BLYP predicts that a (010) film of TaMo (about 14 Å thick ({110} on the underlying cubic axes), with Ti for the outermost Ta) has a density of states within about 0.2 eV of the Fermi level of 0.969 states/eV per atom.

DFT-PBE gives the FeB-type TiSi (010) surface (5.4 Å thick film) (remark: doubtful: it includes the strain energy of another functional's geometry) a surface energy of 1.91 J/m2.

DFT-PBE predicts that the Ti$_{4}$O$_{5}$ (100) surface (space group I4/m) (6.6 Å thick film) has a surface energy of 1.25 J/m2.

SevenNet-l3i5 (machine-learned potential) gives InCuF$_{4}$ (space group Cmmm) a volume of 14.6 Å³/atom.

DFT-r2SCAN predicts that aluminum on the tin site in SnGeN$_{2}$ (space group Ima2) (sublattice concentration 1/8) has a lattice constant a of 5.632 Å, a lattice constant b of 7.740 Å, a lattice constant c of 5.083 Å, a mean distance from the doped site to its 3 nearest neighbours of 1.922 Å and a change in volume per atom of -0.649 %.

In experiments on ZnO (P63mc), the formation enthalpy is -348.3 kJ/mol (zincite, 298 K). RPBE gives wurtzite ZnO (space group P63mc) (remark: doubtful: it includes the strain energy of another functional's geometry) a formation energy of -1.32 eV/atom.

DFT-PBEsol gives a neutral phosphorus-site vacancy (4-fold site) in InBP$_{2}$ (space group R3m) (28-atom simulation cell) a density of states within about 0.4 eV of the Fermi level of 0.136 states/eV per atom.

PBE+D4 gives the 4H-SiC (10-10) surface (10.7-Å-thick slab passivated with hydrogen) an ionization potential of 5.00 eV.

TPSS predicts that a neutral niobium-site vacancy in C15 Cr$_{2}$Nb (24-atom simulation cell) (remark: doubtful: the average over energy may be far from the value at the Fermi level itself, and can even change the other way) has a density of states within about 0.4 eV of the Fermi level of 0.906 states/eV per atom.

DFT-r2SCAN predicts that lead on the gallium site in Ti$_{2}$CGa MAX phase (space group P6$_{3}$/mmc) (25% Pb-doped) has a density of states within about 0.4 eV of the Fermi level of 0.366 states/eV per atom.

PBE+D3(BJ) predicts that WTaTe$_{4}$ (space group Cm) has a calculated band gap of 0.00 eV.

MACE-MPA-0 (machine-learned potential) gives a nanosheet of Bi$_{3}$YO$_{4}$Cl$_{4}$ (remark: doubtful: the cell and its end members may not have kept one structure) an energy of mixing from BiOCl and YOCl as such sheets of 0.978 meV/atom.

DFT-PBE predicts that EuAlGa3 (space group I4mm) has a magnetic moment of 1.37 μB/atom.

DFT-PBE predicts that the TiZrSi$_{4}$ (010) surface (space group Amm2) (5.4 Å thick film) has a surface energy of 1.99 J/m2.

DFT-PBEsol predicts that neutral interstitial gallium in Ga$_{5}$CoTi (space group P4/mmm) (28-atom simulation cell) has a density of states within about 0.4 eV of the Fermi level of 0.527 states/eV per atom.

DFT-PBEsol gives a neutral mercury-site vacancy in Zn$_{2}$HgCdS$_{4}$ (space group P3m1) (32-atom simulation cell, with respect to the elemental phases) (remark: doubtful) a formation energy of 2.26 eV.

DFT (LDA) gives the BiTlSeTe (11-20) surface (space group R3m) (4.3 Å thick film) an ionization potential of 4.95 eV.

As measured, SrSe (Fm-3m) has an electron affinity of 1.77 eV (temperature dependence of conductivity and thermionic emission). DFT (LDA) predicts that the rock-salt SrSe (110) surface (11.0 Å thick film) has an electron affinity of 2.72 eV.

DFT (LDA) gives the (001) surface of tetragonal LaC2 (space group I4/mmm) (13.1 Å film) a density of states within about 0.2 eV of the Fermi level of 0.322 states/eV per atom.

DFT-r2SCAN predicts that NbC (space group I4/mmm) has a density of states within about 0.4 eV of the Fermi level of 0.344 states/eV per atom.

r2SCAN+SOC gives titanium on the hafnium site in ZrHfCN (space group R3m) (sublattice concentration 1/7) (remark: doubtful: it includes the strain energy of another functional's geometry) a substitution energy of 0.44 eV.

PET-OMat-S (machine-learned potential) predicts that Fe4Co (space group I4/m) has a volume of 11.5 Å³/atom.

DFT-PBEsol gives Li2BaMgAsPO8 (space group P3) an electron effective mass of 0.61 m_e.

Experimentally, BaTe (cubic, Fm-3m) has an electron affinity of 1.43 eV (298 K). PBE+D3 predicts that the rock-salt BaTe (110) surface (space group Fm-3m) (10.0 Å thick film) has an electron affinity of 1.86 eV.

PET-MAD-S 1.6 (machine-learned potential) predicts that a nanosheet of SnNb$_{3}$S$_{8}$ has a mean in-plane Young's modulus of the sheet of 64.60 N/m.

vdW-DF-cx gives Ge3Si5 (space group P3m1) a calculated widest gap near the Fermi level of 0.314 eV and a calculated gap between filled and empty levels of 0.314 eV.

PW91 gives the ZnCdTe$_{2}$ (110) surface (space group I-42d) (11.1 Å thick film) a calculated band gap of 1.52 eV.

rev-vdW-DF2 predicts that a neutral oxygen-site vacancy (site 2 of 2) in SnNiO$_{2}$Cl$_{2}$ (space group Pmm2) (24-atom simulation cell, with respect to the elemental phases) has a formation energy of 3.49 eV.

DFT-PBEsol gives GaInScN$_{3}$ (space group P3m1) a bulk modulus of 204 GPa.

In experiments on SiO2 (quartz, P3121), the mean surface energy is 0.78 J/m² (powder). optB88-vdW predicts that the (0001) surface of α-quartz SiO2 (space group P3121) (9.2 Å film) (remark: doubtful: it includes the strain energy of another functional's geometry) has a surface energy of 2.40 J/m2.

DFT-r2SCAN predicts that the Ga$_{5}$P$_{3}$As$_{2}$ (100) surface (space group I-4m2) (7.9 Å thick film) (remark: doubtful: it includes the strain energy of another functional's geometry) has a surface energy of 0.81 J/m2.

DFT-PBE predicts that a neutral Na vacancy in NaMnO2 (space group P-1) (24-atom cell, from the pure elements) (remark: doubtful: it includes the strain energy of another functional's geometry) has a formation energy of 1.58 eV.